[GW (G0W0@r2SCAN)] SrLa₂SnO₆ [R3, no. 146]: theoretical band gap = 5.3 eV
[r2SCAN] Ga4AlN2As3 [R3m], at 10 GPa: volume strain εV = -8.343 %
[DD-r2SCANH] CaAu₂SiSe₄ [I222, no. 23]: theoretical lowest direct bandgap = 3.230 eV
[PET-OMat-S (machine-learned potential)] LiMnAu₄Zn₂ [P4/mmm, no. 123] (remark: not the ground state): formation enthalpy = -0.3 eV per atom
[r2SCAN] antiperovskite Ba₃SnO [Pm3̄m, no. 221]: cell parameter a = 5.467 Å, calculated density = 5.556 g cm⁻³, average nearest-neighbour interatomic distance = 2.960 Å, minimum distance from Sn to its nearest neighbors = 3.866 Å, first-shell Sn bond distance (max.) = 3.866 Å; vs experiment: a = 5.448 Å (diffraction)
[r2SCAN] PbGe₃Si₁₄C₂ [Pm, no. 6], +1% (100) biaxial strain: first-shell Ge bond distance (max.) = 2.469 Å, relative change in the (100) interplanar spacing = -0.508 %
[TASK] Al₄GaNP₄ [Imm2, no. 44] (remark: doubtful: the differences between the cells may be largely numerical noise or rounding): me* = 0.30 m0
[r2SCAN] Mg₂LaNbO₆ [C2/m, no. 12] (remark: doubtful): harmonic average of the effective mass of holes over crystal directions = 1.723 m0